Computed values

Mn6Si3Ge (R3m); PBEsol+DMFT; largest screened d-shell local moment in the paramagnetic phase 1.026 μ_B; max. instantaneous d moment 2.161 μ_B; mass enhancement m*/m 2.450
Zr5CdPb3 (P63/mcm), biaxially strained by -0.5% in the (0001) plane; r²SCAN; lattice parameter a 8.834 Å; lattice constant c 6.016 Å; density 9.722 g/cm^3; mean nearest-neighbour (NN) spacing 2.959 Å; shortest Cd–neighbor distance in the first coordination shell 2.902 Å; longest Cd bond length in the first coordination shell 3.008 Å
WMoAs2Br2 (P3m1); r²SCAN+rVV10; formation energy from the elements -0.22 eV per atom
VB (vanadium monoboride) (Pnma); GGA-PBEsol; density 5.766 g/cm^3; mean nearest-neighbour (NN) spacing 1.999 Å; lattice parameter a 5.626 Å; cell parameter along the b axis 2.957 Å; lattice constant c 4.276 Å; average distance from the V site to its 7 nearest neighbors 2.237 Å; vs observed: VB (CrB type, Cmcm): density = 5.44 g/cm³ (pycnometry)
27H-silicon carbide (P3m1), biaxially strained by +0.5% in the (0001) plane; r²SCAN+D3(BJ)-ATM; volume 10.4 Å³ per atom; vs observed: unstrained SiC (R3m): volume = 10.34 Å³/atom (diffraction)
NaCl-type indium phosphide; r²SCAN-L; DOS near EF (about ±0.2 eV) 0.544 states/eV per atom; ⟨vF⟩ 6.511 10⁵ m/s
PbHg3SSe3 (P3m1); HSE; calculated min. direct gap 0.762 eV; orientationally averaged effective hole mass (harmonic average) 0.406 m₀
chalcopyrite silver thiogallate, biaxially strained by -0.8% in the (110) plane; HSE; conduction-band effective mass 0.19 m₀
V2TiTa2C5 (R3m); r²SCAN; formation energy from the elements -0.73 eV per atom
NiCuAl2 (P4/mmm), biaxially strained by +2% in the (001) plane; optB88-vdW; volume 12.8 Å³ per atom
SiGe7 (P-4m2), under uniaxial strain of -3% in the [001] direction; r²SCAN; energy difference ΔE with respect to the unstrained lattice 6.941 meV atom⁻¹; tension-positive uniaxial stress -3.057 GPa
VCo3 (P63/mmc), biaxially strained by -2% in the (10-10) plane; MEAM (force field); energy difference ΔE with respect to the unstrained lattice 8.334 meV atom⁻¹; mean in-plane stress (negative in compression) -6.099 GPa
C16H8Br2P2O2 (P21/c); HSE06+D3 (remark: doubtful: the cells may differ in a second way, such as a distortion that only some of them made, so their differences needn't come from the stated change); density 2.093 g/cm^3; mean nearest-neighbour (NN) spacing 1.266 Å; lattice parameter a 12.26 Å; cell parameter along the b axis 4.530 Å; lattice constant c 13.93 Å; angle β between the conventional lattice vectors a and c 111.3 degrees
HgGaSe2 (I4/mcm), at 4 gigapascals; HSE; DOS near EF (about ±0.2 eV) 0.337 states/eV per atom
CH7P7S4 (Pc); EV93; orientationally averaged effective hole mass (harmonic average) 2.937 m₀
InAs (indium arsenide) (P-6m2); r²SCAN; DOS near EF (about ±0.2 eV) 0.511 states/eV per atom
Sn2S3Se (P-1), biaxially strained by -1.2% in the (001) plane; rev-vdW-DF2; energy difference ΔE with respect to the unstrained lattice 1.739 meV atom⁻¹; mean in-plane stress (negative in compression) -0.903 GPa
Rb5AgO2S (P4/mmm); HSE; calculated min. direct gap 2.568 eV
HgPbMg2Te4 (C2/m); GGA-PBEsol; formation energy from the elements -0.48 eV per atom
Rb2ZnCl2Br2 (I4/mmm); DD-r²SCANH; calculated min. direct gap 5.879 eV
CuZrP2 (P4/nmm), at 6 gigapascals; r²SCAN; volume 14.5 Å³ per atom
Kr (krypton) (Fm-3m), at 4 gigapascals; r²SCAN+D3(BJ); conduction-band effective mass 0.37 m₀; vs observed: Kr (solid, Fm-3m) at ambient pressure: electron mass = 0.5 m_e (from Wannier series of methyl iodide impurity, impurity absorption spectra)
NbW2CoAl2 (Pmma); SevenNet-0 (machine-learned potential) (remark: doubtful: it relaxed to a cell whose proportions differ from the given one's by over 8%); volume 15.0 Å³ per atom
Pb8S3O2SeTe2 (Pmm2); TM; optical reflectance for 589 nm light 45.87 %; index of refraction n for 589 nm light 4.450; index of refraction n for 193 nm light 0.983; optical constant k at λ = 193 nm 1.887